Simulation summary

* ordered MgSn$_{0.5}$Ge$_{0.5}$N$_2$ in I$\bar{4}$, no. 82: r2SCAN formation energy -0.58 eV per atom
* intermetallic PtPb in P6$_3$/mmc, no. 194: r2SCAN shear modulus 34 GPa, Young's modulus 93 GPa
* niobium disulfide (NbS$_2$) in R$\bar{3}$m, no. 166, wavelength: 633, thickness: 10: r²SCAN, from the optical spectrum plasma energy of the free electrons 4.39 eV
* barium copper oxide (BaCu$_2$O$_4$) in C2/m, no. 12: r²SCAN+U bulk modulus 60 GPa
* mercury tin selenide (Hg$_2$SnSe$_4$) in P2$_1$2$_1$2$_1$, no. 19: HSE06 theoretical band gap 0.87 eV
* scandium titanium nitride (ScTiN$_2$) in R$\bar{3}$m, no. 166: r2SCAN formation energy -2.06 eV per atom
* CaGeSeO$_6$ in P$\bar{6}$c2, no. 188: DD-r²SCANH with spin-orbit coupling theoretical band gap 6.33 eV
* PaO$_2$Br in Cmcm, no. 63: r²SCAN, of the electrons alone, at long wavelengths birefringence 0.237, refractive index 2.081
* Sb$_5$Se$_8$ in F$\bar{4}$3m, no. 216: r²SCAN+rVV10, with independent particles film's extinction coefficient k at 193 nm 1.99, film's refractive index n at 193 nm 0.99, thickness for an optical density of 3 at 193 nm 57 nm
* cesium strontium arsenide (CsSr$_2$As) in R$\bar{3}$m, no. 166: r²SCAN+rVV10 formation energy -0.74 eV per atom
* intermetallic W$_2$CuGaAl$_4$ in P222$_1$, no. 17: r2SCAN bulk modulus 168 GPa
* thortveitite (scandium disilicate) in C2/m, no. 12, temperature: 300: r2SCAN lattice thermal conductivity along c at 300 K by the Boltzmann equation in r2SCAN 10.95 W/(m K); vs lab value: thermal conductivity 9.3 W/(m K) (polycrystal, 295 K, steady-state thermoreflectance)
* intermetallic Ba$_2$AuSn$_{16}$ in R$\bar{3}$m, no. 166: r2SCAN magnetic moment 0.00 μB per atom
* MnVO4 in C2/m: HSE06, on the structure from r²SCAN+U electronic permittivity 5.03
* magnesium mercury telluride (Mg$_2$HgTe$_3$) in I$\bar{4}$m2, no. 119, temperature: 300: r2SCAN lattice thermal conductivity in its best direction at 300 K by the Boltzmann equation in r2SCAN 2.01 W/(m K), mean lattice thermal conductivity with one isotope of each element at 300 K by the Boltzmann equation in r2SCAN 1.66 W/(m K), share of the heat-carrying phonons' scattering that is by four-phonon collisions at 300 K by the Boltzmann equation in r2SCAN 26.6 %, free path beyond which half of the heat is carried at 300 K by the Boltzmann equation in r2SCAN 19.9 nm, lattice thermal conductivity along a at 300 K by the Boltzmann equation in r2SCAN 2.01 W/(m K), lattice thermal conductivity along b at 300 K by the Boltzmann equation in r2SCAN 2.01 W/(m K)
* rhombohedral iron(III) fluoride: r²SCAN+U volume 12.8 Å³ per atom; vs lab value: volume 12.98 Å³/atom (diffraction)